DFT results

Task: estimate the r2SCAN result for BaBiSbO6 (space group P312) (on the lattice of BaBiAsO6).
Answer: mean distance to the nearest neighbour 2.061 Å and mean distance from the Sb site to its 6 nearest neighbours 1.977 Å

Task: estimate the PBEsol result for Li2MgSiS4 (space group I-4).
Answer: volume 20 Å³ per atom

Task: estimate the revTPSS result for Ca3Y2MoO9 (calcium yttrium molybdenum oxide) (space group P-3m1) (remark: doubtful: it includes the strain energy of another functional's geometry).
Answer: energy of formation -2.7 eV per atom

Q: What does HSEsol give for Gd2B3C2 (space group Cmmm) (+0.75% uniaxial strain along [001])?
A: The net moment is 2.1 μB per atom.

Q: What does r2SCAN give for VHfS4 (space group I-4) (spins alternating (101) planes)?
A: The net moment is 0.0 μB per atom.

Task: estimate the PBEsol result for Li2MnSnSe4 (lithium manganese tin selenide) (space group I-4) (-1.5% biaxial strain in the (110) plane).
Answer: largest spin moment on one atom 4.112 μB, energy relative to the unstrained cell 1.844 meV/atom and mean in-plane stress, positive in tension -0.748 GPa

Task: estimate the HSE06 result for intermetallic WFeRu6 (space group P4/mmm) (+3.38% shear strain between [001] and [110]) (remark: not the ground state).
Answer: calculated band gap 0.0 eV

Task: estimate the PBEsol result for intermetallic Mg2Sc2Pd3Pt9 (space group Cm) (Cm order with 42% unlike pairs).
Answer: energy of formation -0.8 eV per atom

Task: estimate the SevenNet-0 (machine-learned potential) result for CuV2Si2 (copper vanadium silicide) (space group P4/mbm) (remark: without LO-TO splitting).
Answer: top optical phonon 428 cm⁻¹

Q: What does PET-OMAD-S+D3(BJ) (machine-learned potential) give for Rb4Te3Se (space group Pm) (+1.5% biaxial strain in the (001) plane)?
A: The volume is 34 Å³ per atom.

Task: estimate the HSE06 result for intermetallic SmAgAuGa2 (space group P4/nmm).
Answer: volume 22 Å³ per atom

Task: estimate the rVV10 result for xenon difluoride (XeF2) (space group I4/mmm).
Answer: lowest optical phonon at the zone centre (negative if imaginary) 125.0 cm⁻¹

Q: What does PET-MAD-S 1.6 (machine-learned potential) give for YScN2 (yttrium scandium nitride) (space group R-3m)?
A: The lowest optical phonon at the zone centre (negative if imaginary) is 165.2 cm⁻¹.

Q: What does HSE06 give for intermetallic Mo2Mn (space group I4/mmm) (remark: not the ground state)?
A: The density of states within about 0.2 eV of the Fermi level is 0.575 states/eV per atom, the spin polarisation near the Fermi level is 1.00 % and the largest spin moment on one atom is 3.885 μB.

Q: What does LDA give for WTiIr2O8 (tungsten titanium iridium oxide) (space group Cmm2) (-1% biaxial strain in the (100) plane)?
A: The volume is 10 Å³ per atom.

Q: What does MACE-MPA-0 (machine-learned potential) give for Pb3Zn2S5 (lead zinc sulfide) (space group I4/mmm) (remark: without LO-TO splitting)?
A: The top optical phonon is 344 cm⁻¹.

Q: What does r2SCAN give for Ag12Ga3Sn (space group P4/mmm)?
A: The bulk modulus is 93 GPa.

Q: What does PBEsol give for intermetallic IrPtNi3Al5 (space group P4mm) (+1.2% biaxial strain in the (001) plane)?
A: The density of states within about 0.2 eV of the Fermi level is 0.348 states/eV per atom, the energy relative to the unstrained cell is 1.827 meV/atom and the mean in-plane stress, positive in tension is 2.199 GPa.

Task: estimate the SG4 result for intermetallic Ni3AgCuGa3 (space group Pmm2) (+1.5% biaxial strain in the (100) plane, other dimensions held).
Answer: density of states within about 0.2 eV of the Fermi level 0.508 states/eV per atom

Q: What does PBEsol give for Ba3Ga4Ge2 (barium gallium germanide) (space group C2/m) (-0.75% biaxial strain in the (001) plane)?
A: The density of states within about 0.2 eV of the Fermi level is 0.460 states/eV per atom, the energy relative to the unstrained cell is 1.070 meV/atom and the mean in-plane stress, positive in tension is -0.809 GPa.

In experiments on unstrained MoAs2 (C2), the volume is 16.77 Å³/atom (diffraction).
Task: estimate the PBEsol result for molybdenum diarsenide (MoAs2) (space group Cmc21) (+1% biaxial strain in the (001) plane).
Answer: volume 17 Å³ per atom

Q: What does PBEsol give for intermetallic Co8Pt (space group I4/mmm) (+1% uniaxial strain along [110])?
A: The density of states within about 0.2 eV of the Fermi level is 1.085 states/eV per atom, the spin polarisation near the Fermi level is -66.46 %, the largest spin moment on one atom is 1.663 μB, the energy relative to the unstrained cell is 0.643 meV/atom and the uniaxial stress, positive in tension is 1.949 GPa.

Task: estimate the PBEsol result for TaNb2VO10 (space group Cm) (at 8 GPa).
Answer: lattice constant a 7.400 Å, lattice constant b 7.222 Å, lattice constant c 7.083 Å, density 5.848 g/cm³ and mean distance to the nearest neighbour 1.848 Å

Q: What does r2SCAN+SOC give for CoPd2Zn (space group P4mm) (+1.5% biaxial strain in the (001) plane) (remark: doubtful: the run may have ended in a false, metastable or unconverged electronic or spin state)?
A: The net moment is 0.5 μB per atom.